PET-OMat-S (machine-learned potential) predicts that inverse perovskite Ti3InN has a volume of 14.9 Å³/atom.

As measured, unstrained CrSi2 (P6422) has a volume of 12.02 Å³/atom (diffraction). SevenNet-l3i5 (machine-learned potential) gives C40 CrSi2 (space group P6222) (-0.5% uniaxial strain along [0001]) a volume of 11.9 Å³/atom.

DFT-r2SCAN predicts that ordered GaTe0.5S0.5 (space group P4/mmm, tetragonal) has a volume of 21.8 Å³/atom.

MACE-MPA-0+D3(BJ) (machine-learned potential) predicts that MgGa2HfO6 (space group R3) (+1.5% uniaxial strain along [0001]) has a volume of 10.7 Å³/atom.

SevenNet-l3i5 (machine-learned potential) predicts that NiPtTe10 (space group C2/m, monoclinic) (-2% (001) biaxial strain) has a volume of 29.1 Å³/atom.

Experimentally, unstrained AlAs (F-43m) has a volume of 22.67 Å³/atom (diffraction). mBEEF predicts that NiAs-type AlAs (+2% (0001) biaxial strain) has a volume of 18.4 Å³/atom.

DFT (LDA) predicts that LiCa2AgCl6 (space group R3) has a volume of 22.4 Å³/atom.

DFT-PBEsol gives Pb5SnS5Se (space group Pm, monoclinic) (+1% uniaxial deformation along [100]) a volume of 25.8 Å³/atom.

DFT-PBEsol gives In2Sn7 (space group P-31m, trigonal) (+1% (0001) biaxial strain) a volume of 26.7 Å³/atom.

SevenNet-l3i5+D3(BJ) (machine-learned potential) predicts that NaHTe (space group P4/nmm) has a volume of 23.3 Å³/atom.

Measurements on YCuSi (P63/mmc) find a volume of 18.49 Å³/atom (diffraction). DFT-PBEsol predicts that YCuSi (space group P63/mmc, hexagonal) has a volume of 18.0 Å³/atom.

DFT-PBEsol predicts that Fe3Co3PdNi5 (space group Pmm2) has a volume of 11.1 Å³/atom.

SCAN predicts that SrMnF6 (space group P312) has a volume of 15.3 Å³/atom.

DFT-HSE06 predicts that fergusonite LuNbO4 (-1% uniaxial deformation along [010]) has a volume of 11.8 Å³/atom.

Experimentally, SnO2 (P42/mnm) has a volume of 11.92 Å³/atom (diffraction). SG4 gives rutile SnO2 (space group P42/mnm, tetragonal) a volume of 12.2 Å³/atom.

DFT-r2SCAN predicts that GeHfO3 (space group Pm-3m) (at 9 GPa) has a volume of 13.0 Å³/atom.